Hf6Pd8Al3Sn3 in P-4m2
functional: r2SCAN
atomic volume: 19 A^3/atom

tetragonal LiBO2 in I-42d, tetragonal
functional: r2SCAN
atomic volume: 7 A^3/atom
measured: LiBO2 (P21/c): volume = 9.26 Å³/atom (diffraction)

rhombohedral BaW6O12 in R-3, rhombohedral
functional: r2SCAN
atomic volume: 13 A^3/atom

B2 TaW
functional: r2SCAN
atomic volume: 17 A^3/atom

Li2SrC3 in I4/mmm
functional: r2SCAN
atomic volume: 12 A^3/atom

orthorhombic RbSb in P2_12_12_1, orthorhombic
functional: r2SCAN+rVV10
atomic volume: 42 A^3/atom
measured: volume = 42.17 Å³/atom (diffraction)

rhombohedral Al3BC3 in R3c, rhombohedral
functional: r2SCAN
atomic volume: 10 A^3/atom

Na6SrTh6F30 in R-3
functional: r2SCAN+rVV10
atomic volume: 14 A^3/atom